{"compound": "Nb8Ti", "space_group": "C2/m", "method": "PET-MAD-S 1.6 (machine-learned potential)", "atomic volume [A^3/atom]": 18.1}
{"compound": "GaAlSeS", "space_group": "P3m1", "method": "rVV10", "atomic volume [A^3/atom]": 23.9}
{"compound": "Cu2AuSbS4", "space_group": "Fmm2", "method": "PET-OMat-S (machine-learned potential)", "atomic volume [A^3/atom]": 21.2}
{"compound": "InSc2N3", "space_group": "Pmmn", "method": "MACE-MPA-0+D3(BJ) (machine-learned potential)", "atomic volume [A^3/atom]": 11.6}
{"compound": "MoMnNb4", "space_group": "P2/m", "method": "DFT-r2SCAN", "atomic volume [A^3/atom]": 16.4}
{"compound": "PtNiIr16", "space_group": "C2/m", "method": "DFT-HSE06", "atomic volume [A^3/atom]": 13.9}
{"compound": "La2NiGaSi2", "space_group": "Imm2", "method": "PET-OMat-S (machine-learned potential)", "atomic volume [A^3/atom]": 21.6}
{"compound": "Nb5WMn4", "space_group": "P4/mmm", "method": "DFT-PBEsol", "atomic volume [A^3/atom]": 14.5}
{"compound": "PbRuLaSi", "space_group": "P21/m", "method": "HSEsol", "atomic volume [A^3/atom]": 21.6}
{"compound": "WTiSi4", "space_group": "C2/m", "method": "PET-OMat-S (machine-learned potential)", "atomic volume [A^3/atom]": 14.4}
{"compound": "wurtzite zinc monosulfide", "space_group": "P63mc", "method": "PET-OMAD-S (machine-learned potential)", "atomic volume [A^3/atom]": 19.2, "experimental value": "volume = 19.81 Å³/atom (diffraction)"}
{"compound": "AgCu4", "space_group": "C2/m", "method": "DFT-PBEsol", "atomic volume [A^3/atom]": 12.4}